First-principles data

## Ba2LaRuO6 (P-1)
vdW-DF-cx results
net moment: 0.30 μB per atom

## CaMgFe4O8 (No. 160)
PBE+U results
net moment: 0.71 μB per atom

## Fe3CoB4 (Pm)
PW91 results
net moment: 0.41 μB per atom

## CrGaF5 (No. 71), ε_biax = +4.5% in the (010) plane, all other strains zero
PBEsol results
net moment: 0.57 μB per atom

## YMn2Al3 (No. 191)
LDA results
net moment: 0.71 μB per atom

## HfNbTi2O8 (No. 89)
LDA results
net moment: 0.08 μB per atom

## TaWCo4 (No. 216), FM ordering
PBE results
remark: doubtful
net moment: 0.21 μB per atom

## YFeO3 (No. 194)
LDA results
remark: not the ground state
net moment: 0.60 μB per atom

## Fe4Co5Ni (No. 65)
PBE results
net moment: 1.96 μB per atom

## Cr2PI (Pmn21)
SCAN results
net moment: 0.00 μB per atom

## CrAsBr (No. 187), lattice fixed to that of MoAsBr
PBEsol results
net moment: 0.76 μB per atom

## KAgMnS2 (No. 119)
PBEsol results
remark: not the ground state
net moment: 1.00 μB per atom

## CrNbS2Se2 (No. 10), +1.2% strain applied along the [010] axis
vdW-DF2 results
net moment: 0.44 μB per atom

## CrVS4 (P-6m2)
PBE+D3(BJ) results
net moment: 0.10 μB per atom

## Ni6GaAl (P4/mmm), +1.5% biaxial strain in the (001) plane
PBEsol results
net moment: 0.17 μB per atom

## MnAs (Pnma), -0.5% biaxial strain in the (001) plane
LDA results
net moment: 0.85 μB per atom
experiment: unstrained MnAs (hexagonal NiAs-type, P63/mmc): saturation moment per atom = 1.7 μB (single crystal, 0 K, magnetization)